Q: What does MS0 give for Ag1 La2 Si1 (Fm3̄m)?
A: The average volume per atom is 26.4 Å³ per atom.

Task: estimate the r2SCAN result for Ag4 Ga4 Sc1 Zr3 (C2/m).
Answer: average volume per atom 18.3 Å³ per atom

Q: What does r²SCAN+D3(BJ)-ATM give for Al2 Se5 (I4/m) (-1% equibiaxial strain in (001))?
A: The average volume per atom is 24.0 Å³ per atom.

Task: estimate the r2SCAN result for Cu1 Ge2 Zr1 (P4/nmm).
Answer: average volume per atom 16.5 Å³ per atom

Q: What does PBEsol give for N3 Sc2 Y1 (P3̄m1)?
A: The average volume per atom is 12.2 Å³ per atom.

Task: estimate the PBEsol result for Sr2AgSi (Amm2).
Answer: average volume per atom 29.1 Å³ per atom

Task: estimate the PET-OMAD-S (machine-learned potential) result for AlB2-type scandium diboride.
Answer: average volume per atom 9.8 Å³ per atom
As measured, it has a volume of 10.08 Å³/atom (diffraction).

Q: What does MACE-MPA-0 (machine-learned potential) give for Ir1 Ru1 (R3̄m)?
A: The average volume per atom is 14.2 Å³ per atom.

Q: What does r2SCAN give for Ag1 K1 Te1 (P6₃/mmc)?
A: The average volume per atom is 31.8 Å³ per atom.

Task: estimate the HSE06 result for B1 C1 La4 Pd2 Zn2 (I4/mmm).
Answer: average volume per atom 23.4 Å³ per atom

Task: estimate the LDA result for Al3 As1 P2 (I4̄m2) (+1.5% equibiaxial strain in (001)).
Answer: average volume per atom 21.2 Å³ per atom

Task: estimate the WC result for As1 Cs2 F6 Rb1 (Fm3̄m).
Answer: average volume per atom 21.0 Å³ per atom

Q: What does PET-OMat-S (machine-learned potential) give for Ba1 N2 Zr1 (P4/nmm)?
A: The average volume per atom is 18.6 Å³ per atom.

Task: estimate the r²SCAN+SOC result for La2W4SiGe3C2 (I4mm).
Answer: average volume per atom 16.8 Å³ per atom

Task: estimate the rigid-ion Morse (force field) result for Sr3GeO5 (P-43m) (at 20 GPa).
Answer: average volume per atom 14.5 Å³ per atom

Task: estimate the LDA result for Cd1 Cs1 P1 (P6̄m2).
Answer: average volume per atom 29.7 Å³ per atom